Task: estimate the DFT-LDA result for a (001) film of CaCl2 (about 10 Å thick, with Sr for the outermost Ca).
Answer: VBM depth below vacuum 6.11 eV

Q: What does DFT (PBE) give for the (110) surface of YIrC2 [Amm2] (8.5 Å film)?
A: The VBM depth below vacuum is 3.64 eV.

Q: What does DFT (PBEsol) give for a (001)-oriented surface of monoclinic HfO₂ (film thickness 7.8 Å)?
A: The VBM depth below vacuum is 7.25 eV.

Q: What does rev-vdW-DF2 give for a (100)-oriented surface of orthorhombic ordered In₀.₆Al₀.₄As₀.₄Sb₀.₆ [Imm2] (film thickness 4.4 Å)?
A: The VBM depth below vacuum is 4.92 eV.

Task: estimate the DFT (PBE) result for the (110) surface of Sc4InN5 [I4/mmm] (6.8 Å film).
Answer: VBM depth below vacuum 3.83 eV

Task: estimate the r2SCAN meta-GGA result for a (110) slab of InSb (~9 Å thick).
Answer: VBM depth below vacuum 4.81 eV

Q: What does rev-vdW-DF2 give for a 2D sheet of monoclinic ordered GeS₀.₅Se₀.₅ [P2₁/m] (3-layer)?
A: The VBM depth below vacuum is 4.88 eV.
Experiment gives GeS0.5Se0.5 (alloy, Pnma) an ionisation energy of 5.6 eV (XPS).

Q: What does vdW-DF2 give for a (110)-oriented surface of monoclinic LiPS₃ [C2/m] (film thickness 16.9 Å)?
A: The VBM depth below vacuum is 6.42 eV.